Simulation summary

We ran HSE06@PBE on a free-standing 2D crystal of monoclinic SnGeSe2 [P21/m] (1-layer slab) and found that its theoretical smallest direct gap is 1.652 eV. When the (100) surface of ScTaO4 [Cmmm] (13.3 Å film) is calculated with PBE0, the theoretical smallest direct gap is 3.657 eV. We ran PBE0@PBE on the (100) facet of monoclinic AlNO4 [P21] (11.6 Å thick) and found that its theoretical smallest direct gap is 4.687 eV. When the (110) facet of zinc-blende cadmium(II) selenide (6.4 Å thick) is calculated with PBE, the theoretical smallest direct gap is 1.616 eV. When bulk CdSe (zincblende, F-43m) is measured, the band gap is 1.7 eV (300 K). When the (100) facet of orthorhombic Si2CGe [Pmn21] (6.7 Å thick) is calculated with PBEsol, the theoretical smallest direct gap is 0.764 eV. We ran r2SCAN on the (10-10) facet of wurtzite aluminium nitride (16.2 Å thick) and found that its theoretical smallest direct gap is 3.423 eV. When bulk AlN (wurtzite, P63mc) is measured, the band gap is 6.28 eV (300 K). When the (010) facet of monoclinic yttrium orthoniobate [P2/c] (10.8 Å thick) is calculated with PBE0@PBE, the theoretical smallest direct gap is 6.055 eV. Experimentally, bulk YNbO4 (monoclinic fergusonite, C2/c) has a band gap of 4.55 eV (powder, UV-vis diffuse reflectance). We ran PBE+D3(BJ) on the (110) facet of zinc-blende aluminum monophosphide [F-43m] (11.7 Å thick) and found that its theoretical smallest direct gap is 1.714 eV. Measurements on bulk AlP (F-43m) find a smallest direct gap of 3.62 eV. When Mo2Se3Te [Cm] is calculated with HSE06@PBE, the theoretical smallest direct gap is 1.525 eV. When Mo2Se3Te (alloy, P63/mmc) is measured, the optical gap is 1.42 eV (1 layer, photoluminescence peak). We ran HSE06@PBE on the (100) facet of orthorhombic GeHfO4 [Cmmm] (6.6 Å thick) and found that its theoretical smallest direct gap is 3.252 eV. We ran PBEsol on the (11-20) facet of rhombohedral GaAlNP [R3m] (10.3 Å thick) (remark: doubtful: the gap is so narrow that the bands may be crossed or inverted) and found that its theoretical smallest direct gap is 0.204 eV. We ran HSE06@PBE on the (110) surface of rock-salt BaTe [Fm-3m] (7.5 Å film) and found that its theoretical smallest direct gap is 1.643 eV. We ran HSE06@PBE on B4 zinc monoxide and found that its theoretical smallest direct gap is 2.457 eV. In the lab, ZnO (P63mc) shows a band gap of 3.37 eV (powder, 10 K, photoluminescence). We ran vdW-DF-C09 on the (110) facet of tetragonal MgZnO2 [P4/mmm] (6.4 Å thick) and found that its theoretical smallest direct gap is 2.671 eV. In experiments on MgZnO2 (alloy, P63mc), the band gap is 4.5 eV (film). We ran LDA on a sheet of SnO [Pmn21] (2 layers) and found that its theoretical smallest direct gap is 2.229 eV. In the lab, bulk SnO (P4/nmm) shows a smallest direct gap of 2.27 eV. We ran PBE on the (001) facet of tetragonal plumbous iodide [P42/mnm] (7.1 Å thick) and found that its theoretical smallest direct gap is 1.673 eV. As measured, bulk PbI2 (hexagonal, P-3m1) has a band gap of 2.32 eV (298 K).